Within DFT-PBEsol, InY₂N₃ (space group P3̄m1) (in the Sc₂InN₃ lattice) is found to have a computed minimum direct energy gap of 1.551 eV.
In experiments on Al2GaN3 (alloy, P63mc), the band gap is 4.87 eV (film, optical transmittance and reflectance). Within PBE+D3(BJ), Al₂GaN₃ (space group Immm) (under biaxial strain of +2% in the (001) plane) is found to have a computed minimum direct energy gap of 2.622 eV.
When MnSe (F-43m) is measured, the band gap is 3.4 eV (film). NiAs-type MnSe (space group P6₃/mmc) was studied in DFT-HSE06, where its computed minimum direct energy gap equals 2.507 eV and its maximum site-projected spin moment equals 4.401 μB.
CdCs₂S₂O₆ (space group R3̄m) was studied in SCAN, where its computed minimum direct energy gap equals 4.198 eV.
Within HSE06@PBE, GaAlN2 (space group Cm) (-3.6% biaxial strain in the (100) plane) is found to have a computed minimum direct energy gap of 4.304 eV.
Within GW (G₀W₀@PBE), Al₃PAs₂ (space group P3m1) (+4.5% [112̄0]/[0001] shear strain) is found to have a computed minimum direct energy gap of 2.546 eV.
Al₃GaIn₂N₆ (space group Cm) (uniaxially strained by +1.6% along [010]) was studied in PBE0@PBE, where its computed minimum direct energy gap equals 3.193 eV.
PbSiCS (space group R3m) (at a pressure of 2 GPa) was studied in HSE06@PBE, where its computed minimum direct energy gap equals 1.339 eV.
Within DFT (LDA), Mg₄CdS₃Se₂ (space group R3m) is found to have a computed minimum direct energy gap of 2.234 eV.
PbHgSe₂ (space group P3m1) was studied in HSEsol, where its computed minimum direct energy gap equals 1.245 eV.
In the lab, MgCl2 (R-3m) at ambient pressure shows a band gap of 9.2 eV. α-MgCl₂ (space group R3̄m) (at a pressure of 2 GPa) was studied in GW (G₀W₀@PBE), where its computed minimum direct energy gap equals 8.132 eV.
Hf₂SrBaO₆ (space group Imm2) (+1.12% [100]/[010] shear strain) was studied in DFT-r2SCAN, where its computed minimum direct energy gap equals 4.449 eV.
NbTaLi₂O₆ (space group R3̄) was studied in DFT-r2SCAN, where its computed minimum direct energy gap equals 3.366 eV.
Within HSE06@PBE, NaYC2O6 (space group C2) is found to have a computed minimum direct energy gap of 6.809 eV.
As measured, unstrained Si (Fd-3m) has a smallest direct gap of 3.4 eV (300 K). Within GW (G₀W₀@PBE), hexagonal diamond Si (space group P6₃/mmc) (uniaxially strained by +2.4% along [11̄00]) is found to have a computed minimum direct energy gap of 1.302 eV.
Experimentally, SiC (3C, F-43m) has a smallest direct gap of 6.0 eV (298 K). Within DFT (LDA), 2H-SiC is found to have a computed minimum direct energy gap of 3.877 eV.
In experiments on unstrained PbO (P4/nmm), the smallest direct gap is 2.84 eV (300 K, optical absorption). Within HSE06@PBE, PbO (space group Pmn2₁) (+1.5% biaxial strain parallel to (010), zero out-of-plane strain) is found to have a computed minimum direct energy gap of 2.769 eV.
BaLiAgGeSe4 (space group I-4) (+3% uniaxial strain along [001], other dimensions held) was studied in WC, where its computed minimum direct energy gap equals 0.730 eV.
Within HSE06+D3(BJ), cubic perovskite CsHgF3 (space group Pm-3m) is found to have a computed minimum direct energy gap of 4.498 eV.
An ultrathin sheet of SnZrS₄ was studied in HSE06@PBE, where its computed minimum direct energy gap equals 1.888 eV.
Measurements on unstrained LiF (NaCl structure, Fm-3m) find a band gap of 13.6 eV. Within HSE06@PBE, LiF ([001] axis strained by +1%, remaining dimensions unchanged) is found to have a computed minimum direct energy gap of 10.93 eV.
Within HSE06@PBE, ZrHfBa₂O₆ (space group P4/mmm) is found to have a computed minimum direct energy gap of 5.391 eV.
Within r2SCAN0, Li₄PCl (space group R3̄m) (+2% biaxial strain parallel to (0001), zero out-of-plane strain) is found to have a computed minimum direct energy gap of 2.406 eV.
In experiments on Ga2O3 (β, C2/m), the smallest direct gap is 4.9 eV (ARPES). Within GW (G₀W₀@PBE), Ga₂O₃ (space group R3m) is found to have a computed minimum direct energy gap of 3.539 eV.
Within HSE06@PBE, BAlN₂ (space group C2) is found to have a computed minimum direct energy gap of 4.032 eV.
Zn₂Cs₂Cl₃Br₃ (space group P6̄m2) (under biaxial strain of -1.2% in the (101̄0) plane) was studied in DFT-PBE, where its computed minimum direct energy gap equals 3.510 eV.
As measured, BaZr0.5Sn0.5O3 (alloy, Pm-3m) has a band gap of 4.2 eV (UV-vis diffuse reflectance at room temperature). Within GW (G₀W₀@PBE), SnZrBa₂O₆ (space group Fm3̄m) is found to have a computed minimum direct energy gap of 5.431 eV.
Within DFT-HSE06, Sn₂Ge₂S₇Se (space group P3m1) is found to have a computed minimum direct energy gap of 1.215 eV.
Within HSE06@PBE, AlIn₂N₃ (space group Cmc2₁) (+2.25% biaxial strain parallel to (100), zero out-of-plane strain) is found to have a computed minimum direct energy gap of 1.431 eV.
Hf2S3Se (space group P3m1) was studied in DFT-r2SCAN, where its computed minimum direct energy gap equals 1.702 eV.
Within SCAN, Zn₂HgCd₃Te₆ (space group P3m1) (at a pressure of 6 GPa) is found to have a computed minimum direct energy gap of 0.692 eV.
Within DFT (LDA), HgCs₂S₂ (space group Pbam) is found to have a computed minimum direct energy gap of 2.268 eV.